First-principles data

| crystal | space group | case | functional | remark | result | measured |
|---|---|---|---|---|---|---|
| GaAlNAs | P2221 | +1% biaxial strain in the (010) plane | r2SCAN | - | elastic strain energy 1.551 meV per atom; average in-plane stress (tensile positive) 1.590 GPa | - |
| HgNa2SiSe4 | I-42m, tetragonal | - | HISS | - | effective mass of electrons 0.25 mₑ | - |
| GeSiC | Imm2, orthorhombic | uniaxial strain ε = +1.5% along [100] | r2SCAN | without LO-TO splitting | highest optical phonon frequency at Γ 679 cm^-1 | - |
| MnTa | Pm-3m, cubic | - | PBEsol | - | stiffness matrix element C44 86.84 GPa; ν_VRH 0.305; longitudinal sound velocity v_l (polycrystalline) 5.432 km s⁻¹; isotropic aggregate V_S 2.878 km s⁻¹; Debye temperature Θ_D from the average sound velocity 398.7 K | - |
| VCu2TeS3 | Cm, monoclinic | (001) plane strained biaxially by +1.5%, remaining dimensions unchanged | r²SCAN+D3(BJ) | - | density of states within about 0.2 eV of the Fermi energy 0.554 states/eV per atom; elastic strain energy 3.051 meV per atom; average in-plane stress (tensile positive) 1.457 GPa | - |
| AgAuIn2 | Amm2 | on the lattice of AgZnIn2 | r2SCAN | - | density of states within about 0.2 eV of the Fermi energy 0.330 states/eV per atom; orientationally averaged unscreened plasma frequency 8.084 eV; direction-averaged ρλ 9.627 10⁻¹⁶ Ω m² | - |
| rubidium aluminate (RbAlO2) | I-42d, tetragonal | - | PBEsol | - | average volume per atom 15.3 A^3/atom | RbAlO2 (Fd-3m): volume = 15.47 Å³/atom (diffraction) |
| Y4RuNi3 | P4/mmm | - | PET-OMat-S (machine-learned potential) | - | Voigt–Reuss–Hill shear modulus 35.31 GPa; E_VRH 93.31 GPa; stiffness matrix element C11 153.9 GPa; stiffness matrix element C12 52.44 GPa; stiffness matrix element C13 57.65 GPa; stiffness matrix element C33 139.9 GPa | - |
| Mg3Te2Se | Immm, orthorhombic | - | PBEsol+D3(BJ) | - | bulk modulus B_0 59 GPa | - |
| BeZnTe2 | P-4m2 | +1.6% uniaxial strain along [110], other dimensions held | HSE12s | - | computed minimum direct band gap 2.782 eV | - |
| BaAuIn3 | I4mm | -1% biaxial strain in the (110) plane | PBEsol | - | lowest optical phonon frequency at Γ (imaginary shown as negative) 43.57 cm^-1 | - |
| anti-CdI2-type dititanium oxide | - | uniaxial strain ε = -1% along [1-100] | GFN1-xTB (tight binding) | - | average volume per atom 12.5 A^3/atom | - |
| Pt3Nb | P4/mmm, tetragonal | - | AM05 | - | computed E_g 0.00 eV | - |
| TaLiSe3 | R3c, rhombohedral | - | r²SCAN+D3(BJ)-ATM | - | effective mass of electrons 0.42 mₑ | - |
| RhRbCs2F6 | R-3, rhombohedral | - | LDA | - | Voigt–Reuss–Hill shear modulus 8.11 GPa; E_VRH 23.05 GPa; stiffness matrix element C11 54.64 GPa; stiffness matrix element C12 45.60 GPa; stiffness matrix element C13 46.18 GPa; stiffness matrix element C33 55.06 GPa | - |
| In2PdAgAu2 | C2, monoclinic | - | HSE06 | doubtful: the cells may differ in a second way, such as a distortion that only some of them made, so their differences needn't come from the stated change | formation energy -0.26 eV atom⁻¹ | - |
| Rb2CdGeSe4 | I-42m | on the lattice of K2CdGeSe4 | r2SCAN | - | static ε_r 7.8 | - |
| Cu2Te2S | C2/m, monoclinic | - | HISS+SOC | - | density of states within about 0.2 eV of the Fermi energy 0.264 states/eV per atom | - |
| AlInSc2N4 | Cmmm, orthorhombic | biaxially strained by -2% in the (100) plane | PBEsol on HSE06 bands with spin–orbit coupling | doubtful | average electron mobility in the strained plane at 300 K 252.0 cm² V⁻¹ s⁻¹ | - |
| ScYLi2I8 | C2/m, monoclinic | - | optB88-vdW | - | formation energy -1.74 eV atom⁻¹ | - |
| Hg4CdSe2Te3 | R3m, rhombohedral | - | PBE0 | - | computed E_g 0.42 eV | - |
| ZnMg3O4 | Cmmm, orthorhombic | biaxially strained by +3.6% in the (001) plane | HSE06 | - | computed minimum direct band gap 4.779 eV | - |
| IGZO (InGaZnO4) | R3m, rhombohedral | (0001) plane strained biaxially by +2%, remaining dimensions unchanged | vdW-DF-C09 | - | computed E_g 1.02 eV | unstrained InGaZnO4 (R-3m): band gap = 3.5 eV (single crystal) |
| PtBe5 | F-43m, cubic | biaxially strained by -3.6% in the (001) plane | r2SCAN | - | ρ_calc 8.015 g cm⁻³; mean NN distance 2.144 Å; shortest Be–neighbor distance in the first coordination shell 2.018 Å; distance from Be to its farthest first-shell neighbor 2.529 Å; ε_⊥ (normal to the (001) plane) 0.990 % | - |